Computed values

* γ-bismuth tungstate: HSE06 hybrid DFT mean atomic volume 14.1 A^3/atom; vs observed: volume = 13.53 Å³/atom (296 K, diffraction)
* Rb2Zn3(SeO3)4 (P21/c): r2SCAN meta-GGA mean atomic volume 17.6 A^3/atom; vs observed: volume = 17.32 Å³/atom (293 K, diffraction)
* cubic sodium sulfide: rVV10 mean atomic volume 23.1 A^3/atom; vs observed: volume = 23.39 Å³/atom (diffraction)
* monoclinic Pb₅S₂I₆ (C2/m): OFR2 mean atomic volume 35.4 A^3/atom; vs observed: volume = 35.26 Å³/atom (diffraction)
* double perovskite barium nickel tungstate: B3LYP mean atomic volume 13.6 A^3/atom; vs observed: volume = 13.11 Å³/atom (diffraction)
* monoclinic lead sesquioxide (P2₁/c): revPBE+D3 mean atomic volume 15.8 A^3/atom; vs observed: volume = 15.28 Å³/atom (diffraction)
* hexagonal W₅B₂₁ (P6₃/m): r2SCAN+D3 mean atomic volume 8.4 A^3/atom
* spinel LiTi2O4 (Fd-3m): revPBE+D3 mean atomic volume 10.4 A^3/atom; vs observed: volume = 10.55 Å³/atom (diffraction)
* CuB2O4 (I-42d): PBE0 mean atomic volume 8.8 A^3/atom; vs observed: volume = 8.82 Å³/atom (diffraction)
* CdI2-type manganese(II) iodide: vdW-DF2 mean atomic volume 37.1 A^3/atom
* chalcopyrite copper indium diselenide: HSEsol mean atomic volume 24.0 A^3/atom; vs observed: volume = 24.26 Å³/atom (diffraction)
* KAsSe2 (Cc): GGA-PBEsol mean atomic volume 30.7 A^3/atom; vs observed: KAsSe2 (P1): volume = 30.79 Å³/atom (diffraction)
* tetragonal RuIn₃ (P4₂/mnm): GGA-PBE mean atomic volume 23.1 A^3/atom
* monoclinic tantalum pentachloride (C2/m): vdW-DF2 mean atomic volume 28.4 A^3/atom; vs observed: volume = 26.38 Å³/atom (193 K, diffraction)
* C11b molybdenum disilicide: PBEsol, at 300 K with vibrations, on the crystal relaxed again in that mean atomic volume 13.4 A^3/atom; vs observed: volume = 13.42 Å³/atom (diffraction)
* C15 LaRh₂ (Fd3̄m): vdW-DF2 mean atomic volume 20.9 A^3/atom; vs observed: volume = 18.49 Å³/atom (diffraction)
* triclinic iron pyroborate (P1̄): PBE+D3 (remark: D3 may have made this false) mean atomic volume 9.8 A^3/atom
* Ba2V4Te3O18 (C2/c): PBE+U mean atomic volume 16.1 A^3/atom; vs observed: volume = 15.09 Å³/atom (293 K, diffraction)
* bismuthinite (Bi2S3) (Pnma): MACE-MPA-0 (a learned potential that was trained on PBE), at its own relaxed structure and not DFT's mean atomic volume 26.4 A^3/atom; vs observed: volume = 25.11 Å³/atom (diffraction)
* Co2FeSi (Fm-3m): r2SCAN meta-GGA mean atomic volume 10.9 A^3/atom
* TaCl3 (C2/m): revPBE (remark: it relaxed far from the starting structure) mean atomic volume 32.9 A^3/atom; vs observed: TaCl3 (Fd-3m): volume = 41.17 Å³/atom (diffraction)
* CrP4 (C2/c): BLYP mean atomic volume 16.4 A^3/atom
* wurtzite ZnO (P63mc): r2SCAN0 mean atomic volume 11.7 A^3/atom; vs observed: volume = 11.90 Å³/atom (293 K, diffraction)
* lawrencite (ferrous chloride) (R3̄m): revPBE (remark: it relaxed far from the starting structure) mean atomic volume 29.9 A^3/atom; vs observed: volume = 21.91 Å³/atom (diffraction)